First-principles data

We ran MACE-MPA-0 (machine-learned potential) on TiOsTe (titanium osmium telluride) [No. 216] and found that its cell volume per atom is 19.3 A^3/atom.

We ran r2SCAN on Rb [Im-3m] and found that its DOS near EF (about ±0.2 eV) is 0.827 states/eV per atom and its ⟨vF⟩ is 8.178 10⁵ m/s.

When YZnGaO₄ (yttrium zinc gallium oxide) [No. 160] (-1.6% biaxial strain in the (10-10) plane) is calculated with PBEsol, the unit-cell edge length c is 24.63 Å, the volumetric mass density is 5.671 g/cm^3, the ⟨dNN⟩ is 1.965 Å, the minimum first-shell coordination distance d_min of Zn is 1.941 Å, the distance from Zn to its farthest first-shell neighbor is 2.033 Å and the (101̄0) out-of-plane strain is 1.723 %.

We ran PBE+D2 on MoSTe [No. 160] (at 2 GPa) and found that its hole effective mass (harmonic mean over directions) is 0.812 mₑ.

We ran PBE on ordered Mg₀.₅Zn₀.₅O [No. 31] (remark: without LO-TO splitting) and found that its top zone-centre optical mode is 532 cm⁻¹.

We ran HSE06@PBE on Ga3Al4PAs6 [Cm] (+1% biaxial strain in the (100) plane) and found that its calculated band-gap energy is 1.73 eV.

We ran GW (G0W0@PBE) on ScGaAl2N4 [P4mm] and found that its calculated band-gap energy is 1.96 eV.

When ordered NbS₀.₅Se₁.₅ [No. 156] is calculated with GFN1-xTB (tight binding), the DOS near EF (about ±0.2 eV) is 1.506 states/eV per atom.

When ordered SnSe₀.₅Te₀.₅ [No. 99] is calculated with rev-vdW-DF2, the E_form is 0.08 eV atom⁻¹.

When the Cu-In-Bi compound Cu₆InBi [No. 25] is calculated with PET-OMat-S (machine-learned potential), the GH is 33.19 GPa and the Hill-averaged Young's modulus is 88.64 GPa.

We ran PBE on SnO2 [P6222] and found that its volumetric mass density is 3.604 g/cm^3, its ⟨dNN⟩ is 1.948 Å, its a-axis lattice constant is 6.022 Å, its unit-cell edge length c is 6.633 Å and its average distance from the Sn site to its 4 nearest neighbors is 1.948 Å. Experiment gives SnO2 (tetragonal, P42/mnm) a density of 7 g/cm³.

We ran GFN1-xTB (tight binding) on ordered In₀.₂₅Ga₀.₇₅As [No. 38] (+4.5% biaxial strain in the (001) plane) and found that its cell volume per atom is 25.1 A^3/atom.

When In₃P₂As [No. 156] is calculated with WC (remark: doubtful: the gap is so narrow that the bands may be crossed or inverted), the calculated Eg (direct) is 0.103 eV.

We ran MACE-MPA-0 (machine-learned potential) on orthorhombic PtSi [Pnma] (+1.5% uniaxial strain along [100], other dimensions held) and found that its strain-induced change in total energy is 2.831 meV atom⁻¹ and its longitudinal stress in uniaxial tension (+) or compression (−) is 3.867 GPa.

When zinc-blende Si₀.₅Ge₀.₅ [No. 216] is calculated with PBE, the incompressibility is 75 GPa.

We ran PBEsol on HfGeO₄ [No. 88] (-1.5% biaxial strain in the (001) plane) and found that its cell volume per atom is 10.0 A^3/atom. Experimentally, unstrained HfGeO4 (I41/a) has a volume of 10.34 Å³/atom (diffraction).

When Sn₂Si₄C₃Ge₃ [No. 8] (+1.2% biaxial strain in the (010) plane) is calculated with SCAN (remark: doubtful), the DOS near EF (about ±0.4 eV) is 0.157 states/eV per atom.

When a 2D slab of CdGeI₆ (-0.8% biaxial strain in its plane) is calculated with PBE+rVV10L, the calculated Eg (direct) is 0.424 eV.

When ordered BaZr₀.₅Ti₀.₅O₃ [No. 123] (at 16 GPa) is calculated with rigid-ion Morse (force field), the cell volume per atom is 12.7 A^3/atom.

When ordered Hf₀.₅Ti₀.₅SeTe [No. 156] (-0.5% biaxial strain in the (0001) plane) is calculated with rev-vdW-DF2, the cell volume per atom is 26.3 A^3/atom.

When quartz-type GeO₂ (-1.2% biaxial strain in the (0001) plane) is calculated with HSE06@PBE, the calculated Eg (direct) is 5.149 eV. Experimentally, unstrained GeO2 (hexagonal, quartz type, P3121) has a band gap of 6.6 eV.

When ordered Mg₀.₅Cd₀.₅Te [No. 115] (-2.4% uniaxial strain along [001], other dimensions held) is calculated with HSE06@PBE, the calculated band-gap energy is 2.16 eV.

We ran PBEsol on PbSiO4 [Pmn21] and found that its volumetric mass density is 7.675 g/cm^3, its ⟨dNN⟩ is 1.892 Å, its a-axis lattice constant is 3.024 Å, its length of lattice vector b is 9.589 Å, its unit-cell edge length c is 4.467 Å and its average distance from the Pb site to its 6 nearest neighbors is 2.144 Å.

We ran r2SCAN on the Zr-Cu-Hg compound ZrCuHg₂ [No. 216] (+2% biaxial strain in the (001) plane) and found that its DOS near EF (about ±0.2 eV) is 0.397 states/eV per atom, its ⟨vF⟩ is 5.816 10⁵ m/s, its strain-induced change in total energy is 1.685 meV atom⁻¹ and its average of the two in-plane principal stresses (tension taken as positive) is 1.092 GPa.

We ran LDA on ordered InP₀.₂As₀.₈ [No. 119] (-1.5% uniaxial strain along [110]) and found that its strain-induced change in total energy is 0.939 meV atom⁻¹ and its longitudinal stress in uniaxial tension (+) or compression (−) is -0.737 GPa.

We ran GFN1-xTB (tight binding) on PbGe7 [P3m1] (at 4 GPa) and found that its cell volume per atom is 24.8 A^3/atom.

When KFeV₂O₆ (potassium iron vanadium oxide) [No. 99] is calculated with r2SCAN, the maximum local spin moment is 3.940 μ_B.

We ran r2SCAN on cubic HfO₂ [No. 225] and found that its a-axis lattice constant is 5.058 Å, its volumetric mass density is 10.80 g/cm^3 and its ⟨dNN⟩ is 2.190 Å. In the lab, it shows a = 5.1 Å (CaF2 type (C1)) and a density of 10.3 g/cm³ (fluorite, high-temperature phase).

We ran PBE on ordered Ga₀.₅Al₀.₅N [No. 156] (remark: without LO-TO splitting) and found that its top zone-centre optical mode is 685 cm⁻¹.

We ran r2SCAN on BaSrHfZrO6 [P2/m] (at 8 GPa) and found that its distance from O to its farthest first-shell neighbor is 2.079 Å and its (V − V0)/V0 is -4.463 %.

When SnSi3 [P3m1] is calculated with BLYP, the cell volume per atom is 25.3 A^3/atom.

We ran vdW-DF-cx on Ga₄NPAs₂ [No. 160] (on the lattice of Al4NPAs2) and found that its DOS near EF (about ±0.2 eV) is 0.070 states/eV per atom.